Calculated properties

Within PBE, MgZn2-type Zn₂Ti is found to have an atomic volume of 15.1 Å^3/atom. As measured, it has a volume of 15.19 Å³/atom (diffraction).
Ge₆SSe₂Te₃ in C2/m was studied in PBEsol, where its atomic volume equals 23.1 Å^3/atom.
Mn₁₇Sm₂C₃ in R-3m was studied in PBE, where its atomic volume equals 12.2 Å^3/atom.
Within CHGNet 0.3.0 (machine-learned potential), InY₃N₄ in Cmmm is found to have an atomic volume of 14.5 Å^3/atom.
Within PBEsol, KCuVN2 in P-4m2 is found to have an atomic volume of 14.9 Å^3/atom.
Within PBEsol, Ti₅C₂N₃ in R-3m is found to have an atomic volume of 9.5 Å^3/atom.
Within RPBE, AlGaSc₂O₆ in R3 is found to have an atomic volume of 10.8 Å^3/atom.
Within LDA, ZnMgSe₂ in P3m1 is found to have an atomic volume of 23.8 Å^3/atom.
MgLa2O4 in I4/mmm was studied in PBEsol, where its atomic volume equals 13.3 Å^3/atom.
Within PET-OMAD-S (machine-learned potential), GaInSb₂ in P3m1 (+3% uniaxial strain along [1-100]) is found to have an atomic volume of 32.0 Å^3/atom.
Fe₃C (triiron carbide) in Pnma (+1.5% biaxial strain in the (100) plane) was studied in MACE-MPA-0 (machine-learned potential), where its atomic volume equals 9.7 Å^3/atom. In the lab, unstrained Fe3C (Pnma) shows a volume of 9.70 Å³/atom (300 K, diffraction).
Within PBE, Sn₂Fe₆Dy₃ in Im-3m is found to have an atomic volume of 17.8 Å^3/atom.
Within PBE+D3(BJ), elemental bismuth-I is found to have an atomic volume of 34.5 Å^3/atom. In the lab, it shows a volume of 35.38 Å³/atom (diffraction).
Within PBE, Zr₃HfO₈ in Pmmm is found to have an atomic volume of 13.0 Å^3/atom.
Li₂CaGeO₄ (lithium calcium germanate) in I-42m (-0.5% biaxial strain in the (001) plane) was studied in PBE, where its atomic volume equals 11.3 Å^3/atom. In experiments on unstrained Li2CaGeO4 (I-42m), the volume is 10.89 Å³/atom (diffraction).
Ga₇P₅As₂ in R3m was studied in PBE, where its atomic volume equals 21.6 Å^3/atom.
Al₃Ga₅N₈ in P3m1 (-1% uniaxial strain along [1-100]) was studied in PBEsol, where its atomic volume equals 11.0 Å^3/atom.
FeMnSc₂O₆ in R3 was studied in PET-OMat-S (machine-learned potential) (remark: not the ground state), where its atomic volume equals 11.2 Å^3/atom.
Nb in Im-3m was studied in PBE, where its atomic volume equals 18.1 Å^3/atom. Experiment gives it a volume of 18.07 Å³/atom (diffraction).
Within MACE-MPA-0 (machine-learned potential), MgSr₄Li in I422 (+1.5% biaxial strain in the (100) plane) is found to have an atomic volume of 43.9 Å^3/atom.
Si₂GeO₆ in C222 was studied in PBEsol, where its atomic volume equals 14.7 Å^3/atom.
tetragonal perovskite lead(II) titanate was studied in PBE, where its atomic volume equals 14.0 Å^3/atom. In the lab, it shows a volume of 12.68 Å³/atom (298 K, diffraction).
Ga₆Co₆Ho in Immm was studied in PBE, where its atomic volume equals 13.7 Å^3/atom.
Within PBEsol, In₄PAsSb₂ in R3m (+2% biaxial strain in the (0001) plane) is found to have an atomic volume of 31.5 Å^3/atom.